DFT results

According to HSE06@PBE, a free-standing 2D crystal of SnPtS4 (tin platinum sulfide) (space group P2/m) (2 ML) has a calculated smallest direct gap of 2.185 eV.
At the HSE level, a free-standing 2D crystal of ordered W0.5Mo0.5Se2 (space group Pmma) (2 ML) shows a calculated smallest direct gap of 1.873 eV. Measurements on bulk W0.5Mo0.5Se2 (alloy, P63/mmc) find a smallest direct gap of 1.56 eV (optical absorption at room temperature).
At the GGA-PBE level, the (11-20) face of RbLaCl4 (rubidium lanthanum chloride) (space group R-3m) (5.1 Å thick layer) shows a calculated smallest direct gap of 4.403 eV.
At the GGA-PBE level, the (001) surface of TaNO (space group C2/m) (6.4 Å film) shows a calculated smallest direct gap of 2.017 eV. In experiments on bulk TaNO (C2/m), the smallest direct gap is 2.59 eV (powder, optical).